Simulation summary

formula; symmetry; case; functional; remark; result; measured
hexagonal CaHgC4; No. 191; -; r²SCAN+rVV10; -; magnetic moment 0.00 μB per atom; -
monoclinic Sr2YPaO6; No. 14; -; r2SCAN; -; "density 6.31 g/cm³; energy above competing phases -27 meV/atom; cohesive energy 6.76 eV/atom"; -
TlTa6S4; P21/c; -; r2SCAN; -; bulk modulus 55 GPa; -
orthorhombic Ba3Ag(PF6)8; No. 38; -; HSE06+D3; -; calculated band gap 2.74 eV; -
Fe5Ni3; P4/mmm; (102) surface; r2SCAN; -; surface energy 2.48 J/m²; -
hexagonal Y2ZnSe4; No. 186; neutral selenium-site vacancy (VSe); r²SCAN+rVV10; -; change of the net moment by a vacancy 0.00 μB; -
cubic Co3As; No. 225; -; r2SCAN; -; "shear modulus 67 GPa; Young's modulus 180 GPa"; -
hexagonal Mg4Zn3O7; No. 173; -; r2SCAN; -; "shear modulus 47 GPa; Young's modulus 126 GPa"; -
tetragonal AlTi15O32; No. 119; -; r²SCAN+U; -; volume 11.4 Å³ per atom; -
Ca8Ni15SiO24(O2)7(OH); Pm; -; r²SCAN+U; -; "shear modulus 33 GPa; Young's modulus 87 GPa"; -
orthorhombic CrTi2N3; No. 71; -; r2SCAN; the magnetic order is undecided; "largest atomic moment 2.23 μB; magnetisation 0.42 T; size of the spin polarisation at Fermi level 16 %; lead of parallel spins over the best other order 3 meV per magnetic atom"; -
tetragonal Mn3FeCo4(111) surface; No. 123; -; r2SCAN; -; surface energy 2.66 J/m²; -
rhombohedral CaZnMn2N4; No. 160; -; r2SCAN; -; "density 5.42 g/cm³; energy above competing phases 71 meV/atom; cohesive energy 4.19 eV/atom"; -
CaTi3VSiN3; Cmcm; -; r2SCAN; -; "shear modulus 85 GPa; Young's modulus 207 GPa"; -
monoclinic Ge3Sb2Se6; No. 12; -; r²SCAN+D4; -; "mean surface energy of the equilibrium shape 0.24 J/m²; share of the equilibrium shape on its main form of face 38 %; flatness of the equilibrium shape 1.34; elongation of the equilibrium shape 1.67; sphericity of the equilibrium shape 0.81; formation energy of a 5 nm particle -0.166 eV per atom"; -
trigonal Ti2VSnC2Sb; No. 156; -; r2SCAN; -; formation energy -0.55 eV per atom; -
orthorhombic CsNiO2F; No. 40; -; r²SCAN+U; -; density 4.83 g/cm³; -
trigonal Ba4Sc14Zr7C14; No. 147; -; r2SCAN; -; "density 3.95 g/cm³; cohesive energy 6.04 eV/atom; states at Fermi level 0.47 per eV per atom"; -
rhombohedral Hf3C2Bi2; No. 166; -; r2SCAN; -; formation energy -0.79 eV per atom; -
orthorhombic Pd3Au3Zn2Al4(100) surface; No. 71; -; r2SCAN; -; surface energy 1.05 J/m²; -
hexagonal Fe2MoN3; No. 194; -; r2SCAN; -; formation energy -0.25 eV per atom; -
tetragonal TaNi4Be(100) surface; No. 129; no spin; r2SCAN; -; surface energy 2.91 J/m²; -
InSn2Te2Br; P21/m; -; r²SCAN+rVV10; -; formation energy -0.42 eV per atom; -
monoclinic LiGdGe30Te24Se8; No. 8; element: Li; a learned potential, harmonic, on a structure that the potential relaxed and DFT didn't; -; "lowest optical phonon at Γ (negative if imaginary) by a learned potential 34 cm⁻¹; highest phonon at Γ without the LO shift by a learned potential 248 cm⁻¹; lowest phonon among the waves that double the cell (negative if imaginary) by a learned potential 21 cm⁻¹; most imaginary phonon (negative, or 0 if there is none) by a learned potential 0 cm⁻¹; top of the phonon spectrum by a learned potential 253 cm⁻¹; mean phonon frequency by a learned potential 110 cm⁻¹"; -
rhombohedral CoO2; No. 166; -; r²SCAN+U+rVV10; -; formation energy -0.81 eV per atom; -
orthorhombic NdNiAl(101) surface; No. 62; -; BEEF-vdW, on RPBE's structures; -; adsorption energy of N by BEEF-vdW -1.30 eV; -
tetragonal Ni(NO3)2; No. 88; double counting: following, kelvin: 600; r²SCAN+DMFT at 600 K; -; magnetic ions' share of the states at the poorer edge of the gap by DMFT, taken as 0 if there is no gap or a wide band sets it 1 %; -
orthorhombic YTi2O4; No. 63; -; r2SCAN; -; "shear modulus 105 GPa; Young's modulus 268 GPa"; -
tetragonal BaRe2C2; No. 139; -; r2SCAN; -; volume 17.9 Å³ per atom; -
monoclinic Na3CuSc2In2S8; No. 10; -; r²SCAN+rVV10; -; volume 19.8 Å³ per atom; -
tetragonal AlN; No. 136; -; HSE06; -; calculated least direct gap 5.20 eV; AlN (F-43m): smallest direct gap 5.93 eV (film, spectroscopic ellipsometry)
B2 TiRu; Pm-3m; -; r²SCAN, with faces that a learned potential relaxed and DFT didn't; -; formation energy of a 5 nm particle, from slabs that a learned potential relaxed and DFT didn't -0.473 eV per atom; -